First-principles data

K2Sn2S5 (space group C2/c); r2SCAN+rVV10; crystal cohesive energy 3.62 eV per atom
bismuth zinc oxyborate (Bi2ZnB2O7) (space group Pba2); RPBE; cell volume per atom 13.1 Å^3/atom; vs measured: volume 12.13 Å³/atom (293 K, diffraction)